Simulation summary

MACE-MPA-0 (machine-learned potential) predicts that Cu<sub>6</sub>PbO<sub>5</sub> (No. 107) has a heat of formation of -0.43 eV per atom.

PET-MAD-S 1.6 (machine-learned potential) gives cubic perovskite KSnI<sub>3</sub> (No. 221) (under 8 GPa pressure) (remark: without LO-TO splitting) a highest Γ-point phonon frequency of 179 1/cm.

LDA predicts that trigonal Te ((10-10) plane strained biaxially by -0.5%) has a lowest q = 0 optical phonon frequency ν<sub>opt</sub> (minus sign if imaginary) of 79.23 1/cm.

PBEsol gives Hf<sub>3</sub>TiO<sub>8</sub> (No. 10) a heat of formation of -3.49 eV per atom.

MACE-MPA-0 (machine-learned potential) predicts that SiO<sub>2</sub> (No. 33) (-0.8% axial strain in the [001] direction) (remark: without LO-TO splitting) has a highest Γ-point phonon frequency of 1158 1/cm. In the lab, unstrained SiO2 (P42/mnm) shows a highest zone-centre phonon of 966.2 cm⁻¹ (Raman).

MACE-MPA-0 (machine-learned potential) predicts that Au<sub>3</sub>Ag<sub>2</sub>Cu<sub>2</sub>Sn<sub>2</sub> (No. 156) has a lowest q = 0 optical phonon frequency ν<sub>opt</sub> (minus sign if imaginary) of 22.54 1/cm.

HSEsol predicts that Sr<sub>2</sub>ZrTiO<sub>6</sub> (No. 123) has a calculated band gap of 3.81 eV.

GW (G0W0 from PBE) predicts that MoSSe (No. 187) (remark: doubtful) has a calculated band gap of 1.01 eV. Experimentally, MoSSe (P3m1) has an optical gap of 1.78 eV (film, 1 layer, 0 K, photoluminescence of the neutral exciton).